Crystal & Symmetry & Case & measured & Theory & Remark & Result \\
\hline
Rb$_2$SnAs$_2$ & Ibam & on the lattice of Cs2SnAs2 & - & DFT (PBEsol) & - & orientationally averaged effective hole mass (harmonic average) 1.188 m0 \\
Be2HfCo & Fm-3m & - & - & DFT (LDA) & doubtful; without LO-TO splitting & top zone-centre optical mode 560 cm-1 \\
Dy$_3$Mn$_2$Ga$_3$ & Cmcm & - & - & DFT (PBE) & - & cell parameter a 4.299 Å; cell length b 10.97 Å; c lattice constant 14.18 Å \\
ordered HgSe$_{0.4}$Te$_{0.6}$ & R3m & - & - & DFT (PBE) & - & cell parameter a 4.599 Å; c lattice constant 56.23 Å; density ρ 7.468 g/cc; average nearest-neighbor distance ⟨d$_{NN}$⟩ 2.776 Å; minimum first-shell distance around Te 2.848 Å; longest Te bond length in the first coordination shell 2.882 Å \\
Ag$_8$MnO$_6$ & R$\bar{3}$ & - & - & DFT (r2SCAN) & - & computed band gap on the k-point mesh, which may exceed the true gap (0 if below 0.1 eV) 0.00 eV \\
YTaO4 & P-4m2 & - & - & DFT (r2SCAN) & - & orientationally averaged effective hole mass (harmonic average) 1.386 m0 \\
In3Ga2Al3P8 & Cm & +1.5% biaxial strain in the (001) plane & - & DFT (r2SCAN) & - & longest Al bond length in the first coordination shell 2.439 Å; out-of-plane strain ε$_⊥$ for the (001) orientation -0.854 % \\
wurtzite CdS & P63mc & +1.5% biaxial strain in the (0001) plane & unstrained CdS (P63mc): volume 25.12 Å³/atom (diffraction) & DFT (PBE) & - & V/N 26.6 Å3/atom \\
Cu$_3$In & P$\bar{3}$m1 & at 6 GPa & - & DFT (LDA) & - & avg. Fermi velocity v$_F$ 8.585 10⁵ m/s \\
GaSbSe$_3$ & - & two-dimensional crystal & - & DFT (PBEsol) & - & average nearest-neighbor distance ⟨d$_{NN}$⟩ 2.665 Å; vertical height h between the lowest and highest atoms 6.402 Å; cell parameter a 3.849 Å; mean bond length between the Ga site and its 6 nearest neighbours 2.657 Å \\
HfGe2SiO8 & Pm & - & - & r2SCANh & - & computed E$_{gap}$ 3.44 eV \\
RuIr$_3$O$_8$ & Cmmm & - & - & PET-OMat-S (machine-learned potential) & without LO-TO splitting & top zone-centre optical mode 729 cm-1 \\
Mg$_2$ZnO$_3$ & I4/mmm & -0.8% uniaxial strain along [100] & - & rigid-ion Morse (force field) & - & V/N 9.3 Å3/atom \\
LiAl$_3$ & I4/mmm & - & - & DFT (PBE) & - & Debye temperature Θ$_D$ from the average sound velocity 520.4 K \\
MgGeSi$_2$N$_4$ & I$\bar{4}$ & - & - & PET-OMat-S (machine-learned potential) & - & V/N 11.7 Å3/atom \\
Sc$_3$AlO$_6$ & R$\bar{3}$ & - & - & MACE-MPA-0 (machine-learned potential) & - & formation enthalpy -3.50 eV atom⁻¹ \\